formula  symmetry  system  functional  remark  result  experiment
NaMn3V4O12  Im-3  -  r²SCAN  -  crystal density 4.93 g/cm³; energy above the lowest-energy combination of other phases 12 meV/atom; cohesive energy 5.61 eV atom⁻¹; N(EF) 0.29 per eV per atom  -
LuPt2  Fd-3m  -  r²SCAN  -  net magnetic moment μ 0.00 μB per atom  -
AgAuF4  P4/mbm  -  rev-vdW-DF2  -  cell volume per atom 15.1 Å3/atom  AgAuF4 (I4/mcm): volume 15.12 Å³/atom (diffraction)
TmNi4Be4  I4/mmm  -  PBE  -  K0 137 GPa  -
V2O3F  Pc  element: V  PBEsol+U+V (U and V by linear response)  -  fundamental gap from Hubbard-corrected PBEsol (PBEsol+U+V) 2.55 eV  -
Rb2KAlP2  Ibam  -  diffusion Monte Carlo on cohesion (with LDA's fixed nodes, against r2SCAN+rVV10)  -  DMC correction to the cohesive energy -0.12 eV atom⁻¹  -
FeRhO3  R-3  -  PBE with spin-orbit coupling in second variation  -  MCA constant K from DFT-PBE 0.94 MJ/m³; PBE magnetic anisotropy energy (MAE) per magnetic atom 0.301 meV; PBE orbital magnetic moment of the most magnetic atom 0.051 μB  -
Ba2LaNbO6  I4/m  -  HSE06  -  calculated smallest valence-to-conduction band separation at the same k-point 4.68 eV  -
Ba2SbBr  R-3m  -  HSE06  -  calculated VBM–CBM gap 1.46 eV  -
K3GaAs2  Ibam  -  HSEsol  -  cell volume per atom 30.9 Å3/atom  -
NdRh2Ge2  I4/mmm  -  PBE  4f moments left out  net magnetic moment μ 0.00 μB per atom  saturation moment per atom 0.518 μB (in a saturating field, 4.2 K, extraction magnetometry)
U3O8(OH)2  P-1  -  r²SCAN  -  cell volume per atom 14.4 Å3/atom  volume 14.16 Å³/atom (diffraction)
TiW4C5  R-3m  -  r²SCAN  -  K0 371 GPa  -
Na2AuH6  Fm-3m  -  r²SCAN  -  formation energy per atom -0.03 eV atom⁻¹  -
CsSr2BrCl4  I4/mcm  -  r2SCAN+rVV10  -  cell volume per atom 30.9 Å3/atom  -
CsLiSnAs2  I-4m2  -  r2SCAN+rVV10  -  crystal density 4.89 g/cm³; energy above the lowest-energy combination of other phases -38 meV/atom; cohesive energy 3.00 eV atom⁻¹  -